First-principles data

## MoPd3 (P63/mmc)
GGA-PBEsol results
stiffness matrix element C33: 418.4 GPa
stiffness matrix element C44: 73.17 GPa
polycrystalline Poisson's ratio ν (Hill average): 0.325
v_L (polycrystal): 5.550 km s⁻¹
shear sound speed (polycrystalline): 2.825 km s⁻¹
Debye temperature from elastic wave velocities: 385.9 K

## Ta4Mo3 (P6/mmm)
PET-MAD-S 1.6 (machine-learned potential) results
minimum optical phonon frequency ω_min at the Γ point (imaginary modes negative): 110.9 cm^-1

## FeCo2Ga3 (P4/mmm), +3% biaxial strain in the (001) plane
GGA-PBEsol results
(001) out-of-plane strain: -2.767 %

## chromium mononitride (CrN) (I4/mmm), -2% biaxial strain in the (110) plane
r²SCAN results
unit-cell parameter a: 2.927 angstrom
lattice parameter c: 4.061 angstrom
D_calc: 6.305 g/cm3
avg. NN distance r_NN: 2.030 angstrom
minimum first-shell distance around N: 2.030 angstrom
maximum distance from N to its first-shell neighbors: 2.096 angstrom
expt.: unstrained CrN (cubic, Fm-3m): density = 6.14 g/cm³ (theoretical density)

## zinc metastannate (ZnSnO3) (Amm2)
GW (G0W0@HSE06) results
calculated minimum direct band gap: 2.881 eV
expt.: ZnSnO3 (R-3): band gap = 3.7 eV (powder, optical absorption)

## Sr2PdGa3 (Fmmm)
PET-MAD-S 1.6 (machine-learned potential) results
volume per atom: 25.2 Å^3/atom

## Mg3Hg2S4Se (I-4m2)
PET-OMat-S (machine-learned potential) results
E_f: -0.90 eV per atom

## BaFe4O7 (P63/m)
HSE results
remark: not the ground state
largest on-site spin moment: 4.208 μ_B